DFT results

DFT-PBEsol run on KO3Br, (11-20) film, about 12 Å thick, with S for the outermost O finished: calculated smallest direct gap = 3.261 eV
DFT-PBEsol run on ordered Hf₀.₅Zr₀.₅S₂ [C2/m, #12] finished: calculated smallest direct gap = 0.647 eV
DFT-PBE run on WSeS (tungsten sulfoselenide) [C2/m, #12], isolated sheet, 3-layer finished: calculated smallest direct gap = 1.417 eV; vs measured: WSeS (alloy, P63/mmc): optical gap = 1.77 eV (1 layer, micro-photoluminescence peak)
HSE06@PBE run on CaZnBiF [P4/nmm] finished: calculated smallest direct gap = 0.705 eV
PBE0@PBE run on InGaAlAs₃(010) surface [Imm2, #44], 10.4 Å thick film finished: calculated smallest direct gap = 2.220 eV
RPBE+D3 run on SiS₂ (silicon disulfide) [P4₂/nmc, #137], isolated sheet, 4-layer finished: calculated smallest direct gap = 2.018 eV
DFT-PBEsol run on cubic diamond (carbon), (111)-oriented surface, H-capped slab of thickness 16.5 Å (remark: doubtful) finished: calculated smallest direct gap = 4.397 eV; vs measured: bulk C (diamond, Fd-3m): smallest direct gap = 7.02 eV (single crystal, 295 K, reflectance)
HSE06@PBE run on ordered NaCl₀.₅Br₀.₅(112̄0) surface [R3̄m, #166], 8.0 Å thick film finished: calculated smallest direct gap = 5.227 eV
WC run on TiGeO₄(010) surface [Cmmm, #65], 9.6 Å thick film finished: calculated smallest direct gap = 0.690 eV
DFT-r2SCAN run on La2O3 [P-3m1], (0001) surface, 5.9 Å film finished: calculated smallest direct gap = 4.525 eV; vs measured: La2O3 (C-form, Ia-3): optical gap = 5.6 eV (film, onset of strong absorption, UV absorption edge)
HSEsol run on ordered Cd₀.₅Hg₀.₅Te(112̄0) surface [P3m1, #156], 9.2 Å thick film finished: calculated smallest direct gap = 1.766 eV
DFT-HSE06 run on wurtzite magnesium oxide [P6₃mc, #186] finished: calculated smallest direct gap = 5.151 eV; vs measured: MgO (magnesia, Fm-3m): band gap = 7.8 eV
DFT-HSE06 run on ordered Zr₀.₅Ti₀.₅O₂(100) surface [I4̄m2, #119], 5.8 Å thick film finished: calculated smallest direct gap = 4.458 eV; vs measured: bulk Zr0.5Ti0.5O2 (alloy, Pbcn): band gap = 3.65 eV (diffuse reflectance at room temperature)
DFT-HSE06 run on diamond cubic silicon(111) surface, H-capped slab of thickness 9.4 Å finished: calculated smallest direct gap = 2.576 eV; vs measured: bulk Si (diamond, Fd-3m): smallest direct gap = 3.4 eV (approximate)
DFT-PBE run on Au₂O₃ (gold(III) oxide) [Fdd2, #43], (010)-oriented surface, 9.6 Å thick film finished: calculated smallest direct gap = 0.243 eV
DFT-PBEsol run on beta-platinum(II) iodide(001) surface, 6.7 Å thick film finished: calculated smallest direct gap = 0.413 eV